C6H14ClEuN10O7 (P-1): theory against experiment

Volume. In the lab it is 10.43 Å³/atom (291 K, diffraction). Calculations give 9.84 Å³/atom with r²SCAN+rVV10.